Calculated properties

crystal  symmetry  measured  theory  average volume per atom [Å3/atom]
BaRh2B2  Fddd  BaRh2B2 (I4/mmm): volume 17.24 Å³/atom (diffraction)  DFT (PBEsol)  15.6
tetragonal Ni₂ThGe₂  I4/mmm  -  r2SCAN+rVV10  16.6
NiO2  Pnnm  -  DFT (r2SCAN)  8.5
tetragonal PbPt₂Lu₂Gd₃  I4̄2m  -  DFT (r2SCAN)  25.9
Li2Er4H4S5  R-3m  -  DFT (PBEsol)  14.1
triclinic Ge₂OS  P1̄  -  vdW-DF3-opt2  19.2
cubic Be₃B₂O₆  I4̄3m  -  DFT (r2SCAN)  9.0
tetragonal InNi₂Y₅  I4/mcm  -  DFT (r2SCAN)  24.9
RaSrNi2Si2  Pmc21  -  DFT (r2SCAN)  24.1
tetragonal ZrSc₃  I4/mmm  -  DFT (PBE)  23.9
tetragonal CuMgGe  P4/nmm  -  DFT (PBE)  16.9
orthorhombic Ir₂HfCa  Cmcm  -  r2SCAN+rVV10  19.0
tetragonal SnNi₅CsSe₂  P4/mmm  -  DFT (PBE)  18.2
EuMgF4  Cmc21  -  DFT (r2SCAN)  13.3
CuAl4Sb3Te2  C2  -  DFT (PBE)  29.4
cubic RhScSb  F4̄3m  -  DFT (r2SCAN)  20.7